Calculated properties

Ba2LaCu2VO8 (P4/mmm); DFT (PBEsol); ΔHf -2.3 eV atom⁻¹
monoclinic LuO4Ta (P21/c); DFT (PBE); calculated direct gap Eg,dir 3.783 eV
trigonal AlAs2Ga3N2 (P3m1), P = 5 GPa; r2SCAN+D3(BJ); near-Fermi-level density of states (DOS, window half-width ≈ 0.2 eV) 0.116 states/eV per atom
monoclinic ordered InP0.5As0.5 (Cm); PET-OMat-S (machine-learned potential); average volume per atom 28 Å³/atom
Al3GaO6 (R3); DFT (PBE); average volume per atom 9 Å³/atom
tetragonal AlMg4NbO8 (I-4); MACE-MPA-0+D3(BJ) (machine-learned potential); incompressibility 86 GPa
ScInSiGeO7 (P1), -2.4% biaxial strain in the (001) plane; DFT (PBEsol); electron band mass 0.44 m₀
GaIn5Te6, 2D form; HSE06@PBE; calculated band-gap energy 2.3 eV
GaSc2BN4 (Pm); DFT (PBEsol); average volume per atom 10 Å³/atom
orthorhombic IrSi2V (Pmc21); DFT (LDA) (remark: doubtful: the average over energy may be far from the value at the Fermi level itself, and can even change the other way); near-Fermi-level density of states (DOS, window half-width ≈ 0.2 eV) 0.500 states/eV per atom
rhombohedral HgMgSeTe (R3m); SevenNet-l3i5+D3(BJ) (machine-learned potential); GH 11.66 GPa; Hill Young's modulus EH 31.98 GPa; single-crystal elastic constant C11 61.63 GPa; single-crystal elastic constant C12 34.79 GPa; single-crystal elastic constant C13 29.62 GPa; single-crystal elastic constant C33 63.16 GPa
rhombohedral Ru11Ta (R32); DFT (PBE); calculated band-gap energy 0.0 eV
orthorhombic Bi2Hf4KNaO12 (Pmm2); DFT (PBEsol); calculated band-gap energy 3.4 eV
cubic ordered Ga0.25Al0.75N (P-43m), P = 8 GPa; DFT (PBEsol) (remark: without LO-TO splitting); highest optical phonon frequency at Γ 735 cm^-1
monoclinic Ge2MoNbSi2 (Pm), biaxially strained by -1.5% in the (001) plane; DFT (PBE); near-Fermi-level density of states (DOS, window half-width ≈ 0.4 eV) 0.323 states/eV per atom; strain energy Es 7.648 meV atom⁻¹; avg. in-plane stress (+ = tension) -5.324 GPa
rhombohedral La2NP (R-3m), (0001) biaxial strain, ε∥ = -4.5%, ε⊥ = 0; DFT (PBEsol) (remark: doubtful); near-Fermi-level density of states (DOS, window half-width ≈ 0.2 eV) 0.206 states/eV per atom
BaS2 (I4/mmm); DFT (r2SCAN); electron band mass 0.51 m₀
tetragonal AuCs2I6Sb (P4/mmm); PET-MAD-S 1.6 (machine-learned potential); average volume per atom 43 Å³/atom
WS3 (Imma); DFT (PBEsol); average volume per atom 19 Å³/atom
3R-MoSSe (R3m); HSE06@PBE; calculated band-gap energy 1.1 eV [measured: MoSSe (P3m1): optical gap 1.68 eV (film, 1 layer, photoluminescence)]
CuAl2-type AgIn2, biaxially strained by -0.8% in the (001) plane; DFT (PBE); average volume per atom 23 Å³/atom [measured: unstrained AgIn2 (I4/mcm): volume 22.17 Å³/atom (diffraction)]
monoclinic CaO8Ta2Zr (C2), biaxially strained by -1% in the (100) plane; MACE-MPA-0 (machine-learned potential); average volume per atom 12 Å³/atom
trigonal Be2Cd2HgSe5 (P3m1); RPBE (remark: doubtful: the gap is so narrow that the bands may be inverted); hole effective mass mh* harmonically averaged over directions 0.167 m₀
cubic Sn (Pm-3m); DFT (PBEsol); ⟨vF⟩ 13.37 10⁵ m/s; GH 15.54 GPa; Hill Young's modulus EH 42.55 GPa; single-crystal elastic constant C11 134.0 GPa; single-crystal elastic constant C12 14.16 GPa; single-crystal elastic constant C44 3.23 GPa [measured: Sn (I41/amd): shear modulus 18.4 GPa (cast), Young's modulus 44.3 GPa (298 K, commercially pure)]
Sb2SeTe2, sheet, +0.5% biaxial strain in its plane; DFT (PBEsol); E_vac − E_CBM 4.4 eV
orthorhombic BCoMn (Pnma); DFT (LDA) (remark: not the ground state); near-Fermi-level density of states (DOS, window half-width ≈ 0.4 eV) 0.939 states/eV per atom; spin polarization near the Fermi level 17.95 %; highest spin moment of any atom 1.516 μB
WTi3O8 (C222), -1.5% biaxial strain in the (010) plane; PW91; total magnetic moment per atom 0.1 μB per atom
Pd2NCl (P-4m2), on the lattice of Pt2NCl; DFT (LDA); incompressibility 128 GPa
trigonal AuCuSn2 (P-3m1); DFT (PBEsol); lowest optical-branch frequency at the BZ center (negative for an imaginary mode) 84.05 cm^-1
Si3Ge5 (Cm), +0.5% biaxial strain in the (001) plane; DFT (r2SCAN); average volume per atom 22 Å³/atom
trigonal Bi2Mg2Sr (P-3m1), uniaxially strained by -2.4% along [11-20]; DFT (LDA); average volume per atom 30 Å³/atom
tetragonal CGe3 (P-4m2), biaxially strained by +1.2% in the (110) plane; GFN1-xTB (tight binding); calculated band-gap energy 0.0 eV